Computed values

Formula; Space group; Case; measured; Functional; Result
α′-Ag3In; Pm-3m, #221; -; volume = 17.79 Å³/atom (diffraction); optPBE-vdW; volume 19 Å³ per atom
AuCoIn6NiPd; Pm, #6; +3% biaxial strain in the (001) plane; -; PET-OMat-S (machine-learned potential); "energy relative to the unstrained cell 14.25 meV/atom; mean in-plane stress, positive in tension 3.605 GPa"